| Crystal | Space group | System | Functional | Remark | Highest optical phonon frequency at Γ [cm-1] | observed |
|---|---|---|---|---|---|---|
| cubic Mg$_2$Re$_2$O$_7$ | Fd-3m, no. 227 | - | PET-OMat-S (machine-learned potential) | without LO-TO splitting | 738 | - |
| tetragonal NiCuAl$_2$ | P4/mmm, no. 123 | - | PET-OMat-S (machine-learned potential) | without LO-TO splitting | 346 | - |
| ZrO2 | P42/nmc | at 6 GPa | DFT-LDA | without LO-TO splitting | 687 | ZrO2 (tetragonal, P42/nmc) at ambient pressure: highest zone-centre phonon 648 cm⁻¹ (powder, Raman spectroscopy) |
| rock-salt LiCl | Fm-3m | +2% biaxial strain in the (110) plane | PET-OMAD-S (machine-learned potential) | without LO-TO splitting | 196 | LiCl (Fm-3m): highest zone-centre phonon 201 cm⁻¹ (film, far-infrared transmission) |